Computed values

Formula, Space group, System, observed, Functional, Remark, Result
ordered Ga₀.₅Al₀.₅N, "P3m1, trigonal", P3m1 order with 50% unlike pairs, -, PBE+D4, doubtful: it includes the strain energy of another functional's geometry, energy per atom referenced to the P3m1-ordered phase with 33% unlike pairs 1.402 meV atom⁻¹
Hg₅Zn₃S₇Se, "P3m1, trigonal", "-1.5% biaxial strain in the (11-20) plane, other dimensions held", -, Stillinger-Weber (force field), -, E_strain 5.949 meV atom⁻¹; average in-plane stress (tensile positive) -2.813 GPa
NaNCO, "R3m, rhombohedral", +2.4% uniaxial strain along [0001], "unstrained NaNCO (F5_1 type, R3m): refractive index 1.389 (at 589 nm, in the basal plane)", LDA, -, frequency of the lowest Γ-point optical mode (negative values denote imaginary frequencies) 124.7 cm^-1; direction-averaged optical dielectric constant 2.292; directionally averaged long-wavelength refractive index 1.514; optical birefringence (extraordinary minus ordinary) 0.263
SrMgSe₂, "R3̄m, rhombohedral", -1.5% biaxial strain in the (0001) plane, -, GLLB-SC, -, calculated bandgap energy 4.27 eV
LuIn3, Pm-3m, -, "Debye temperature 151 K (single crystal, Grüneisen-Bloch fit to resistivity)", CHGNet 0.3.0 (machine-learned potential), -, longitudinal wave velocity of the polycrystalline aggregate 2.716 km s⁻¹; transverse sound velocity vt of the polycrystalline aggregate 0.791 km s⁻¹; elastic-constant Debye temperature TD 92.54 K
TiWO5, I4mm, -, -, r2SCAN, -, formation energy -2.56 eV per atom
Ga2SeS, -, sheet, -, PBEsol, -, CBM effective mass 0.19 mₑ
MgInAlO₄, "R3m, rhombohedral", at 3 GPa, -, PBEsol, doubtful: the cell isn't fully relaxed, V/N 11.2 Å^3/atom
GaS (gallium(II) sulfide), "R3̄m, rhombohedral", -3% uniaxial strain along [1-100], "GaS (3-layer polytype, R-3m): band gap 2.55 eV (film, room-temperature photoluminescence)", PBE+D3(BJ), -, calculated minimum direct band gap 1.667 eV
ordered Hf₀.₂₅Zr₀.₇₅O₂, "Cmmm, orthorhombic", -, -, PBE, -, energy relative to the ordered Immm structure -0.011 meV atom⁻¹
PbIrPAs, P3m1, -1% biaxial strain in the (0001) plane, -, r2SCAN, -, lattice parameter along the a axis 3.693 Å; c lattice constant 8.360 Å; density 8.498 g cm⁻³; mean nearest-neighbour (NN) spacing 2.411 Å; minimum first-shell distance around P 2.231 Å; longest P–X distance (X = first-shell neighbor) 2.231 Å
Ge₂SiN₄, "I4̄2d, tetragonal", +3% uniaxial strain along [100], -, MACE-MPA-0+D3(BJ) (machine-learned potential), -, "E_strain 5.673 meV atom⁻¹; σ (uniaxial, tension positive) 5.628 GPa"